Crystal & Symmetry & measured & Functional & Mean atomic volume [Å³/atom] \\
\hline
Mo$_8$Cr & I4/mmm & - & PET-OMat-S (machine-learned potential) & 15.4 \\
La$_2$CSe & R$\bar{3}$m & - & vdW-DF3-opt1 & 24.1 \\
Ti5CN4 & I4/mmm & - & PET-MAD-S 1.6 (machine-learned potential) & 9.7 \\
Pd$_2$AgSn$_2$ & P$\bar{3}$m1 & - & r²SCAN & 19.7 \\
TiAl$_2$ & P6$_3$/mmc & TiAl2 (Cmmm): volume 16.09 Å³/atom (diffraction) & PET-OMAD-S (machine-learned potential) & 15.6 \\
In$_2$TeS$_5$ & P1 & - & SevenNet-l3i5+D3(BJ) (machine-learned potential) & 27.3 \\
Rh$_2$ZnPdBi$_8$ & I4/mmm & - & r²SCAN-L & 26.5 \\
Hg$_3$SeTe$_2$ & Cm & - & AM05 & 33.2 \\
SnSi2O6 & C222 & - & rigid-ion Morse (force field) & 16.8 \\
Sc$_6$Ir$_5$ & Immm & - & PBEsol & 17.4 \\
Y2Fe2In & P2/m & - & HSEsol & 20.0 \\
SrCa$_3$Si$_2$ & Pmc2$_1$ & - & HSE06 & 29.1 \\